First-principles data

PbTl2GeTe2 (R3m, rhombohedral), nanosheet, 2-layer slab
functional: PBE+D3(BJ)
work function φ: 4.99 eV

loellingite iron diarsenide (100), 10.5-Å-thick slab
functional: DFT (PBEsol)
work function φ: 4.74 eV

3R-MoSSe (R3m), sheet, 4 layers
functional: PBE+D3(BJ)
remark: doubtful
work function φ: 5.72 eV

ZrSn2 (010) (Fddd, orthorhombic), 4.8-Å-thick slab
functional: DFT (r2SCAN)
work function φ: 4.56 eV

C (R-3m), sheet, 1 layer
functional: vdW-DF-C09
remark: doubtful
work function φ: 4.55 eV
measured: C (graphene): work function 4.79 eV (quasi-free-standing monolayer on SiC, hydrogen-intercalated)

ZrTiSi4 (Amm2), (010) surface, 5.4 Å film
functional: optB88-vdW
work function φ: 4.60 eV

BaIn4, slab model of the (100) surface, thickness ~7 Å, Li replacing the outermost In atoms
functional: DFT (PBEsol)
work function φ: 2.84 eV

FeS (P4/nmm), sheet, 3 layers
functional: PBE+D3(BJ)
remark: doubtful
work function φ: 4.81 eV

Zr5CN4 (100) (C2/m, monoclinic), 18.7-Å-thick slab
functional: WC
work function φ: 3.15 eV

nickel germanide, slab model of the (001) surface, thickness ~9 Å, Si replacing the outermost Ge atoms
functional: DFT (PBEsol)
work function φ: 4.45 eV

C54-titanium disilicide (010), 10.2-Å-thick slab
functional: AM05
work function φ: 4.43 eV
measured: TiSi2 (Fddd): work function 4 eV

NiAs-type RhBi (10-10), 14.5-Å-thick slab
functional: DFT (PBE)
work function φ: 4.25 eV

O1-cobalt dioxide, nanosheet, 2-layer slab
functional: DFT (LDA)
work function φ: 7.95 eV

PtNiSi2 (100) (Pmn21, orthorhombic), 5.2-Å-thick slab
functional: DFT (LDA)
work function φ: 4.81 eV

HfZrC2 (110) (P4/mmm, tetragonal), 9.3-Å-thick slab
functional: DFT (PBE)
work function φ: 4.02 eV

TaMoC2 (11-20) (P-6m2, hexagonal), 8.9-Å-thick slab
functional: DFT (r2SCAN)
work function φ: 4.09 eV

Nb2CN (11-20) (P3m1, trigonal), 9.8-Å-thick slab
functional: DFT (PBE)
work function φ: 3.87 eV

TiAl4 (R-3m), (11-20) surface, 7.3 Å film
functional: DFT (PBE)
work function φ: 3.76 eV

tellurium-I (0001), 9.9-Å-thick slab
functional: HSE03
work function φ: 4.44 eV
measured: Te (A8, P3121): work function 4.73 eV (thermionic)

iron selenide (P4/nmm, tetragonal), nanosheet, 1L nanosheet
functional: DFT (r2SCAN)
remark: doubtful
work function φ: 4.49 eV
measured: FeSe (P4/nmm): work function 5.05 eV (on the (001) face, by laser photoemission, on a cleaved crystal)

W2MoSi6 (010) (Fmmm, orthorhombic), 3.9-Å-thick slab
functional: DFT (PBE)
work function φ: 4.49 eV

WRe, (010) film, about 9 Å thick ({110} on the underlying cubic axes)
functional: DFT (LDA)
work function φ: 5.22 eV

tantalum disulfide, neutral tantalum vacancy (V_Ta) in a sheet, 36-atom supercell
functional: rev-vdW-DF2
work function φ: 5.42 eV

strontium hexaboride (110) (Pm-3m, cubic), 11.8-Å-thick slab
functional: DFT (PBEsol)
work function φ: 4.96 eV
measured: SrB6 (Pm-3m): work function 2.845 eV (polycrystal, thermionic effective work function)

Y2BiO2 (I4/mmm), (100) surface, 5.8 Å film
functional: DFT (PBE)
work function φ: 3.08 eV

epsilon-HfH2 (I4/mmm), (100) surface, 6.9 Å film
functional: optB88-vdW
work function φ: 3.29 eV

KSnAs (10-10) (P63mc, hexagonal), 14.2-Å-thick slab
functional: DFT (r2SCAN)
work function φ: 3.40 eV

TiNbO4, slab model of the (100) surface, film thickness ca. 13 Å, Miller indices {110} referred to the underlying tetragonal lattice
functional: DFT (PBEsol)
work function φ: 4.80 eV

η-AuSn4 (001) (Ccce, orthorhombic), 9.8-Å-thick slab
functional: DFT (PBEsol)
work function φ: 4.31 eV

GaP, (110) film, about 12 Å thick, with N for the outermost P
functional: PW91
work function φ: 4.78 eV

In4Sn (010) (C2/m, monoclinic), 7.1-Å-thick slab
functional: PW91
work function φ: 4.04 eV

VCr3O4Br4, nanosheet
functional: DFT (PBE)
remark: doubtful
work function φ: 5.17 eV